Computed values

crystal; symmetry; system; functional; remark; result; observed
Al₃₅GaAs₃₆; P-3m1, No. 164; -; r2SCAN; -; net spin moment 0.0 Bohr magnetons per atom; -
Al₂HoSi₂; P-3m1, No. 164; -; r2SCAN; -; "mass per unit volume 4.63 g cm⁻³; formation energy ΔEcp relative to the most competing phases -5 meV/atom; total DOS at the Fermi energy 0.30 per eV per atom"; -
MoTe₁₆Se₇O₅₆; Cm, No. 8; -; HSE06+D3; -; volume per atom 15 Å^3/atom; -
Ag2Te4O11; P-1; -; r2SCAN; -; volume per atom 13 Å^3/atom; -
jacobsite (manganese ferrite); -; -; r²SCAN+U+rVV10, at 300 K with vibrations; -; vibrationally corrected r²SCAN+U equilibrium volume at room temperature 11.11 Å^3/atom; volume = 10.96 Å³/atom (diffraction)
strontium tantalum oxynitride; P4/mmm, No. 123; (201)-oriented surface; r²SCAN+rVV10; -; VBM depth below vacuum 5.0 eV; -
HgAg₂GeTe₂S₂; C2, No. 5; -; the Wannier-Mott model (on r²SCAN's masses and permittivity); by the Wannier-Mott model; theoretical binding energy of the exciton associated with the optical gap 0.01 eV; -
Al₂InAs₃; Cc, No. 9; -; r2SCAN; -; "mass per unit volume 4.44 g cm⁻³; formation energy ΔEcp relative to the most competing phases 4 meV/atom; cohesive energy (E_coh) 3.58 eV per atom"; -
hexagonal vanadium diboride; -; -; PBEsol; -; enthalpy of formation -0.8 eV per atom; formation enthalpy = -203.9 kJ/mol (hexagonal)
IrFeZr; Imma, No. 74; -; r2SCAN; -; enthalpy of formation -0.6 eV per atom; -
Ti3V2Ge3; P63/mcm; (0001) surface; r2SCAN; on (0001), N next to Ti and V, H to Ti; "activation barrier Ea for NH₃(ads) dissociation calculated with the r2SCAN functional 0.68 eV; r2SCAN dissociative adsorption energy of NH₃ (adjacent fragments) -2.78 eV; NH₃ dissociation TS energy (r2SCAN) -0.439 eV"; -
Al₇Pt₄Sc₃; C2/m, No. 12; -; r2SCAN; -; "shear modulus 47 GPa; E-modulus 127 GPa"; -
Bi2MgO4; C2/m; -; r2SCAN; -; "Eb (hydrogenic acceptor) 81.5 meV; orbit radius of an acceptor-bound hole in the hydrogenic model 3.9 Å; donor level depth EC − ED (hydrogenic model) 16.9 meV; hydrogenic donor radius 17.7 Å; static permittivity εs in the screened Coulomb potential of a point charge 23.4"; -
dysprosium oxysulfate; C2/c, No. 15; -; r²SCAN+rVV10; 4f moments left out; net spin moment 0.0 Bohr magnetons per atom; -
Ta₅Ba₂O₉; P4/mmm, No. 123; (101)-oriented surface; r2SCAN; -; γ_surf 1.6 J/m²; -
InCdMg₆; P-6m2, No. 187; -; r2SCAN; -; "mass per unit volume 3.55 g cm⁻³; formation energy ΔEcp relative to the most competing phases 0 meV/atom; cohesive energy (E_coh) 1.81 eV per atom; total DOS at the Fermi energy 0.34 per eV per atom"; -